Computed values

vdW-DF3-opt2 predicts that rhombohedral DyAgS2 (R-3m) has an atomic volume of 20.9 Å³ per atom.

r²SCAN+U gives Cr3O4 (P-1) an atomic volume of 10.9 Å³ per atom.

DFT (r2SCAN) gives Rb3Ru2O8 (R-3m) an atomic volume of 18.5 Å³ per atom.

DFT-PBE gives orthorhombic Rh2Ir3Si3 (Pbam) an atomic volume of 13.7 Å³ per atom.

DFT (r2SCAN) predicts that tetragonal YRu4B4 (P42/nmc) has an atomic volume of 11.6 Å³ per atom. Measurements on YRu4B4 (I41/acd) find a volume of 11.56 Å³/atom (diffraction).

DFT (r2SCAN) gives orthorhombic Fe2VAl (Cmcm) an atomic volume of 11.3 Å³ per atom.

DFT-PBE gives tetragonal Ta2NiOs (P4/nmm) an atomic volume of 15.3 Å³ per atom.

r²SCAN+U predicts that trigonal MnNbBr6 (P-31m) has an atomic volume of 32.1 Å³ per atom.

DFT (r2SCAN) gives tetragonal LiAuO2 (P42/mmc) an atomic volume of 11.7 Å³ per atom.

DFT-PBE predicts that trigonal Y5Bi3Br6 (P31m) has an atomic volume of 37.3 Å³ per atom.

r²SCAN+rVV10 gives Rb2Pb2O3 (I213) an atomic volume of 23.2 Å³ per atom.

r²SCAN+rVV10 gives trigonal Hf2FeP2 (P-3m1) an atomic volume of 15.5 Å³ per atom.

hybrid DFT (HSE06) gives monoclinic TlMoCl6 (Cm) an atomic volume of 32.1 Å³ per atom.

DFT-PBE gives orthorhombic BiVO4 (bismuth vanadate) (Ama2) an atomic volume of 16.2 Å³ per atom. Measurements on BiVO4 (Pbcn) find a volume of 13.44 Å³/atom (diffraction).

DFT (r2SCAN) gives KCo2P2 (I4/mmm) an atomic volume of 17.5 Å³ per atom.

DFT (r2SCAN) predicts that tetragonal Cu5ScS4 (P-42m) has an atomic volume of 16.7 Å³ per atom.

DFT (r2SCAN) predicts that Th2SnN2Br (P4/nmm) has an atomic volume of 22.7 Å³ per atom.

r²SCAN+U gives monoclinic BaMnFe3O7 (P21/c) an atomic volume of 13.3 Å³ per atom.

r²SCAN+rVV10 gives AcI3 (P63/m) an atomic volume of 41.8 Å³ per atom.

DFT-PBEsol gives hexagonal La3HfSb5 (P63/mcm) an atomic volume of 27.3 Å³ per atom.

r²SCAN+rVV10 predicts that cubic CdSc2Te4 (Fd-3m) has an atomic volume of 31.6 Å³ per atom.

DFT-PBE predicts that orthorhombic SiC (silicon carbide) (Imm2) has an atomic volume of 10.7 Å³ per atom. In the lab, SiC (51-layer polytype, R3m) shows a volume of 10.34 Å³/atom (diffraction).

DFT (r2SCAN) predicts that tetragonal CaPt4Pb2 (I4/mcm) has an atomic volume of 20.9 Å³ per atom.

DFT (r2SCAN) predicts that Cs2InGaH4 (P21/m) has an atomic volume of 24.5 Å³ per atom.

DFT (r2SCAN) predicts that tetragonal CsFe2As2 (I4/mmm) has an atomic volume of 24.3 Å³ per atom.

HSEsol gives orthorhombic K3GaAs2 (Ibam) an atomic volume of 30.9 Å³ per atom.

r²SCAN+D4 predicts that AuS2I (P-1) has an atomic volume of 27.9 Å³ per atom.

DFT-PBE predicts that trigonal CaCO3 (calcium carbonate) (P321) has an atomic volume of 12.7 Å³ per atom. In the lab, CaCO3 (R-3c) shows a volume of 12.27 Å³/atom (diffraction).

r²SCAN+D4 predicts that monoclinic PtS2 (platinum disulfide) (P21/c) has an atomic volume of 19.7 Å³ per atom. In the lab, PtS2 (P-3m1) shows a volume of 18.26 Å³/atom (diffraction).

DFT (r2SCAN) predicts that monoclinic CaFe2PdO6 (C2/c) has an atomic volume of 12.2 Å³ per atom.

r²SCAN+rVV10 predicts that orthorhombic Bi4O5S (Pmn21) has an atomic volume of 17.2 Å³ per atom.

optB86b-vdW gives monoclinic Ge5Sb2Te5 (Cm) an atomic volume of 28.0 Å³ per atom.